Simulation summary

tetragonal ZnRh₂Ta (space group I4/mmm), (100) surface, 4.1-Å-thick slab by HISS+SOC → D(E) averaged from about 0.2 eV below to about 0.2 eV above E_F 0.577 states/eV per atom
titanite-type CaGe2O5 (space group C2/c), Ga substituting for Ge (6-fold site), 1 in 8 by MS-PBEl → M_tot per cell 1 Bohr magnetons, largest local spin magnetic moment μ_spin 0.283 Bohr magnetons
orthorhombic AlAu (space group Pnma), substitutional Tl on the Al site (Tl_Al), doped with 25% thallium by HSEsol → D(E) averaged from about 0.4 eV below to about 0.4 eV above E_F 0.208 states/eV per atom
orthorhombic Al₆NiTi₃ (space group Amm2) by AM05 (remark: doubtful: it includes the strain energy of another functional's geometry) → formation energy -0.32 eV per atom
tetragonal Ti₅Se₄ (space group I4/m) by TM → D(E) averaged from about 0.4 eV below to about 0.4 eV above E_F 0.773 states/eV per atom
tetragonal Ga₂AgRhLa (space group P4/nmm), (100) surface, 6.5-Å-thick slab by HSE06 hybrid DFT → D(E) averaged from about 0.2 eV below to about 0.2 eV above E_F 0.462 states/eV per atom
Ir3InAl2 (space group P4/mmm), neutral Ir-on-Al antisite, 24-atom cell by r2SCAN+SOC → D(E) averaged from about 0.4 eV below to about 0.4 eV above E_F 0.339 states/eV per atom
monoclinic WNiO₄ by BEEF-vdW (remark: not the ground state) → largest local spin magnetic moment μ_spin 1.566 Bohr magnetons; vs expt.: ordered moment = 2.25 μB (single crystal, for Ni, single-crystal neutron diffraction)
W2CoPt (space group I4/mmm), (100) surface, 7.5 Å film by r2SCAN meta-GGA → D(E) averaged from about 0.2 eV below to about 0.2 eV above E_F 0.820 states/eV per atom
tetragonal BiSeO (space group I4/mmm), substitutional N on the O site (N_O), 1 of 10 replaced by BLYP (remark: doubtful: the moment doesn't fit the electron count, so bands are partly filled on this k-mesh) → M_tot per cell 0.776 Bohr magnetons, largest local spin magnetic moment μ_spin 0.103 Bohr magnetons
rhombohedral SmOF, (0001) surface, 6.4-Å-thick slab by HLE17 → total magnetic moment per atom 1.67 Bohr magnetons per atom
TaAl (space group I41/amd) by DFT (PBEsol) → volume 16.5 Å³ per atom
monoclinic Sb₂TaVO₈ (space group Cm) by r2SCAN meta-GGA (remark: doubtful: the cell and its end members may not have kept one structure) → energy relative to the composition-weighted average of SbVO₄ and SbTaO₄ in their Cmc21 forms 13.65 meV per atom
teepleite (Na₂H₄BO₄Cl), substitutional Br on the Cl site (Br_Cl), 1 of 4 replaced by r2SCAN meta-GGA → unit cell dimension a 7.275 Å, length of lattice vector c 4.803 Å, average distance from the impurity site to the 4 nearest atoms 2.352 Å, change in cell volume per atom 1.585 %
hexagonal Ni₃C (space group P6₃22) by DFT (PBEsol) → volume 9.5 Å³ per atom
tetragonal Co₂RhTi (space group P4/mmm), substitutional Ir on the Rh site (Ir_Rh), 1 of 8 replaced by r2SCAN+rVV10 → D(E) averaged from about 0.4 eV below to about 0.4 eV above E_F 1.083 states/eV per atom